Li2Sr2Mg2O5 [P-3m1] by PBE+D3(BJ) → calculated direct band gap 3.720 eV
L12 Fe3Pd [Pm-3m] by SevenNet-l3i5 (machine-learned potential) → V/N 13.0 Å3/atom [observed: volume = 13.91 Å³/atom (diffraction)]
Hf2ZrCN2 [P3m1] by DFT-PBE → ρλ along the c-axis 11.22 10⁻¹⁶ Ω m²
Ba3Ti2SnO9 [Cmmm], -0.75% biaxial strain in the (010) plane by SevenNet-0 (machine-learned potential) → V/N 13.5 Å3/atom
rock-salt NaBr [Fm-3m] by HSE06@PBE → calculated band gap 5.31 eV [observed: band gap = 7.5 eV (NaCl structure)]
HfZr2SiO8 [P-4m2] by SevenNet-0 (machine-learned potential) → enthalpy of formation -2.94 eV atom⁻¹
PbCdSe2 [P3m1] by DFT-PBEsol → V/N 32.8 Å3/atom
B2 NaCl [Pm-3m] by PBE0@PBE → calculated band gap 6.00 eV [observed: NaCl (Fm-3m): band gap = 8.97 eV]
Nb2SSe3 [P-6m2] by PBE+D3(BJ) → D_calc 6.114 g/cm3, mean nearest-neighbour distance 2.551 Å, cell length a 3.395 Å, length of lattice vector c 24.74 Å, average distance from the Nb site to its 6 nearest neighbors 2.563 Å
lacunar spinel Mo4AlS8 [F-43m] by WC (remark: doubtful: it includes the strain energy of another functional's geometry) → enthalpy of formation -0.99 eV atom⁻¹
TiN, +2% (001) biaxial strain by SCAN → electronic density of states near the Fermi level (within about 0.2 eV) 0.434 states/eV per atom, avg. Fermi velocity vF 6.958 10⁵ m/s
NbW6MoPt4 [Pm], -1% (010) biaxial strain by DFT-PBEsol → distance from Pt to its farthest first-shell neighbor 2.994 Å, relative change in the (010) interplanar spacing 0.793 %
CaHfO2S [P4/mmm] by DFT-PBEsol → D_calc 5.588 g/cm3, mean nearest-neighbour distance 2.302 Å, cell length a 4.063 Å, length of lattice vector c 5.088 Å, average distance from the Ca site to its 12 nearest neighbors 3.128 Å
A7 Sb, +2.25% (11-20) biaxial strain by DFT-PBEsol → half-trace of the in-plane stress tensor (compression negative) 1.760 GPa
cubic CsPbCl3 [Pm-3m], +0.8% biaxial strain in the (111) plane by DFT-PBE → calculated band gap 1.93 eV
WCrB8 [C2/m] by PET-OMat-S (machine-learned potential) → enthalpy of formation -0.16 eV atom⁻¹
sulvanite-type Cu3TaS4 [P-43m] by DFT (LDA) → V/N 19.3 Å3/atom
LaTaP2Cl2 [R-3m], at 4 GPa by DFT (r2SCAN) → V/N 22.0 Å3/atom
Al2GeGa5 [P3m1] by DFT-PBEsol → electronic density of states near the Fermi level (within about 0.2 eV) 0.294 states/eV per atom
Y2ZrO5 [C2/c], +2.25% (001) biaxial strain by DFT-PBEsol → distance from Zr to its farthest first-shell neighbor 2.155 Å, relative change in the (001) interplanar spacing -2.349 %
SnZr3Ge4 [P-43m] by DFT-PBEsol → enthalpy of formation 0.34 eV atom⁻¹
C54-TiSi2, -2% (001) biaxial strain by DFT (LDA) → distance from Ti to its farthest first-shell neighbor 2.682 Å, relative change in the (001) interplanar spacing 0.551 %
cubic SrZrO3 [Pm-3m], under 7.5 GPa pressure by DFT (LDA) (remark: doubtful) → directional harmonic mean hole mass ⟨1/mh*⟩⁻¹ 1.162 m_0
NbMoN2 [P-6m2] by DFT-PBEsol → enthalpy of formation -0.83 eV atom⁻¹
Ag3AsSe3 [R3c], -3% biaxial strain in (0001), no Poisson relaxation by DFT-PBE → directional harmonic mean hole mass ⟨1/mh*⟩⁻¹ 0.445 m_0, strain-induced change in total energy 7.985 meV atom⁻¹, half-trace of the in-plane stress tensor (compression negative) -1.765 GPa
Cu3PS4 [Pc] by PET-OMAD-S (machine-learned potential) → V/N 17.3 Å3/atom [observed: Cu3PS4 (Pmn21): volume = 17.52 Å³/atom (diffraction)]
WAl [P-6m2], using the TiAl cell parameters by LDA (VWN) → calculated band gap 0.00 eV
YSc2AlN4 [P2/m] by PET-OMAD-S (machine-learned potential) (remark: without LO-TO splitting) → top zone-centre optical mode 694 cm^-1
ordered GeS0.5Te0.5 [Cm], -1.2% axial strain in the [100] direction by DFT-PBE → calculated band gap 0.67 eV
SnP [P63/mmc], NiAs-type input structure by DFT (LDA) (remark: doubtful) → electronic density of states near the Fermi level (within about 0.2 eV) 0.235 states/eV per atom
TiCoSi4 [Amm2] by PET-OMat-S (machine-learned potential) (remark: without LO-TO splitting) → top zone-centre optical mode 419 cm^-1
Sr2NbTiO6 [P4/mmm], +3% (001) biaxial strain by DFT (r2SCAN) → V/N 13.1 Å3/atom